Simulation summary

Within r²SCAN, Ge3Si2 in R-3m (-2.4% biaxial strain in the (0001) plane) is found to have a theoretical smallest direct gap of 1.249 eV. InGaAlN3 in P3m1 was studied in GGA-PBEsol, where its theoretical smallest direct gap equals 0.498 eV. Within rSCAN, monoclinic Sn2Ge2SeTe3 in Pm (uniaxial strain ∥ [100]: -0.75%) is found to have a theoretical smallest direct gap of 0.511 eV. trigonal Al2PAs in P3m1 (uniaxial strain ∥ [11-20]: +1.5%) was studied in GGA-PBE, where its theoretical smallest direct gap equals 2.148 eV. NaCl-type magnesium selenide was studied in HSE06@PBE, where its theoretical smallest direct gap equals 3.608 eV. In the lab, MgSe (zincblende, F-43m) shows a band gap of 4.0 eV. monoclinic GeSi5N8 in Pm was studied in LDA, where its theoretical smallest direct gap equals 4.183 eV. Within HSEsol, tetragonal germania is found to have a theoretical smallest direct gap of 3.462 eV. Measurements on GeO2 (P42/mnm) find a band gap of 4.6 eV (rutile). Within HSE06@PBE, Bi2O2Te in R3m (at 8 GPa) is found to have a theoretical smallest direct gap of 0.805 eV. Within revPBE, a two-dimensional (2D) nanosheet of Sn3Se5S (in-plane εxx = εyy = +2%) is found to have a theoretical smallest direct gap of 1.269 eV. tetragonal YNbO4 (yttrium niobate) in I-4m2 was studied in r²SCAN, where its theoretical smallest direct gap equals 2.828 eV. In the lab, YNbO4 (monoclinic fergusonite, C2/c) shows a band gap of 4.55 eV (powder, UV-vis diffuse reflectance). orthorhombic SrI2 (strontium iodide) in Pnma (uniaxial strain ∥ [100]: -1.5%) was studied in GGA-PBEsol, where its theoretical smallest direct gap equals 3.593 eV. Within GW (G₀W₀@PBE), tetragonal Zr2TiHfO8 in I-42m (ε_biax = +1.5% in the (110) plane) is found to have a theoretical smallest direct gap of 5.363 eV.